Within GGA-PBEsol, Ir3PdY4 (P4/mmm) is found to have an intrinsic resistivity at 300 K of 11 μΩ·cm.

Within HSE, Cu2MgSi2Sr (P-3m1) is found to have a single-crystal elastic constant C33 of 107.2 GPa, a single-crystal elastic constant C44 of 39.37 GPa, an isotropic Poisson ratio (VRH) of 0.221, a longitudinal acoustic velocity (polycrystalline average) of 5.547 km/s, a S-wave velocity of the polycrystalline material of 3.319 km/s and a Debye temperature Θ_D from the average sound velocity of 413.4 K.

As5BGa3In (R3m) was studied in r²SCAN+SOC, where its E_form equals -0.2 eV per atom.

Within M08-HX, ordered CdS0.25Se0.25Te0.5 (P3m1) is found to have a calculated energy band gap of 3.2 eV.

ClLiO4 (I-42m) was studied in HSE (remark: doubtful: it relaxed to a cell whose proportions differ from the given one's by over 8%), where its calculated energy band gap equals 8.2 eV.

IrRu2Sc3 (P4/mmm) (in the unit cell of Sc3Ru2Ni) was studied in r²SCAN (remark: doubtful), where its ħω_p (directional average) equals 6.574 eV and its ω_p (basal plane) equals 6.519 eV.

Within GGA-PBEsol, Li5O4Tl (P2/m) is found to have a Debye temperature Θ_D from the average sound velocity of 457.5 K.

Within SevenNet-0 (machine-learned potential), O5S3Sc4 (Cm) (remark: doubtful: the cell and its end members may not have kept one structure) is found to have an E_mix (ref. ScO2 and ScS2, both C2/m) of -95.50 meV/atom.

La2Rh2Ag (P2/m) (-1.2% biaxial strain in the (001) plane) was studied in HSE, where its atomic volume equals 23 Å³/atom.

Within r²SCAN+rVV10, Ni2S (Cmcm) is found to have a wavenumber of the lowest-lying optical phonon at the Brillouin zone centre (negative if imaginary) of 128.7 cm^-1.

PSc2Sn (R-3m) was studied in HISS, where its bulk modulus K equals 85 GPa.

CuP3Si2 (Imm2) (-3% isotropic strain within the (100) plane) was studied in mBEEF, where its energy difference ΔE with respect to the unstrained lattice equals 23.27 meV/atom and its average of the two in-plane principal stresses (tension taken as positive) equals -7.147 GPa.

When In0.2Ga0.8N (alloy, P63mc) is measured, the thermal conductivity is 4.7 W/(m K) (film, doped, 125 nm, along c, 295 K, time-domain thermoreflectance). Within r²SCAN, ordered In0.2Ga0.8N (R3m) is found to have a wavenumber of the lowest-lying optical phonon at the Brillouin zone centre (negative if imaginary) of 67.93 cm^-1, a directionally averaged lattice thermal conductivity κ_L at room temperature of 78.60 W/mK, a κ_ph(300 K) perpendicular to the c axis of 95.86 W/mK and a lattice thermal conductivity (κ_xx + κ_yy + κ_zz)/3 at room temperature with one isotope per element of 90.70 W/mK.

AsBeLi (P63mc) was studied in GGA-PBEsol, where its wavenumber of the lowest-lying optical phonon at the Brillouin zone centre (negative if imaginary) equals 138.7 cm^-1, its directionally averaged lattice thermal conductivity κ_L at room temperature equals 12.09 W/mK, its κ_ph(300 K) perpendicular to the c axis equals 12.09 W/mK, its c-axis lattice thermal conductivity at room temperature equals 12.10 W/mK and its lattice thermal conductivity (κ_xx + κ_yy + κ_zz)/3 at room temperature with one isotope per element equals 12.16 W/mK.

Be2S4SeZn3 (I-4m2) (strained +2.4% in shear between [100] and [001]) was studied in GGA-PBEsol (remark: without LO-TO splitting), where its maximum zone-center phonon frequency (no LO-TO splitting) equals 590 cm^-1.

Cl3F (Cmc21) was studied in r²SCAN+D3(BJ) (remark: without LO-TO splitting), where its maximum zone-center phonon frequency (no LO-TO splitting) equals 584 cm^-1.

CsCl-type FeV (-3% isotropic strain within the (001) plane) was studied in GGA-PBEsol (remark: without LO-TO splitting), where its maximum zone-center phonon frequency (no LO-TO splitting) equals 222 cm^-1.

Within M06-SX, BiSb3P4Te4 (P1) is found to have a calculated energy band gap of 1.0 eV.

Se6Sn2Ti (C2/m) was studied in HSE (remark: doubtful), where its calculated direct gap E_g,dir equals 0.896 eV.

GeO8Ti2Zr (Cmmm) was studied in r²SCAN, where its atomic volume equals 11 Å³/atom.

Within Hartree-Fock+SOC, Ca4F4SeTe (Cmmm) (remark: doubtful: it includes the strain energy of another functional's geometry) is found to have an E_mix (ref. Ca2TeF2 and Ca2SeF2, both I4/mmm) of 8.885 meV/atom.

BaMgAsH (P3m1) (on the lattice of BaMgSbH) was studied in HSE, where its calculated direct gap E_g,dir equals 2.244 eV.

As measured, RbIO3 (R3m) has a band gap of 4.0 eV (powder). Within r²SCAN, RbIO3 (R3m) (remark: doubtful: two programs disagree under PBEsol) is found to have a calculated energy band gap of 3.2 eV.

Within r²SCAN, Ga2GdIr2 (I4/mmm) is found to have an atomic volume of 18 Å³/atom.

ordered Mg0.75Cd0.25O (Pmmm) was studied in r²SCAN (remark: without LO-TO splitting), where its maximum zone-center phonon frequency (no LO-TO splitting) equals 590 cm^-1.

ordered Mg0.5Zn0.5S (I-42d) was studied in HISS, where its calculated energy band gap equals 4.5 eV.

CsKSe4TaTl (I222) was studied in mTASK, where its conduction-band effective mass equals 1.71 m₀.

AuNi7 (Fm-3m) was studied in HSE (remark: doubtful), where its E_form equals -0.1 eV per atom.

AlGaHf (Imma) was studied in SG4, where its atomic volume equals 17 Å³/atom.

In experiments on unstrained Si (diamond cubic, Fd-3m), the highest zone-centre phonon is 520.4 cm⁻¹ (Raman spectroscopy). open-framework silicon (Si24) (Cmcm) (+1% isotropic strain within the (010) plane) was studied in GFN1-xTB (tight binding) (remark: without LO-TO splitting), where its maximum zone-center phonon frequency (no LO-TO splitting) equals 466 cm^-1.

YSc4GaN6 (P-3m1) was studied in r²SCAN, where its single-crystal elastic constant C13 equals 94.77 GPa, its single-crystal elastic constant C33 equals 427.8 GPa, its single-crystal elastic constant C44 equals 117.7 GPa, its isotropic Poisson ratio (VRH) equals 0.245, its longitudinal acoustic velocity (polycrystalline average) equals 8.602 km/s and its S-wave velocity of the polycrystalline material equals 4.999 km/s.

ordered In0.25Ga0.75P (P3m1) was studied in r²SCAN+D3(BJ), where its wavenumber of the lowest-lying optical phonon at the Brillouin zone centre (negative if imaginary) equals 53.41 cm^-1.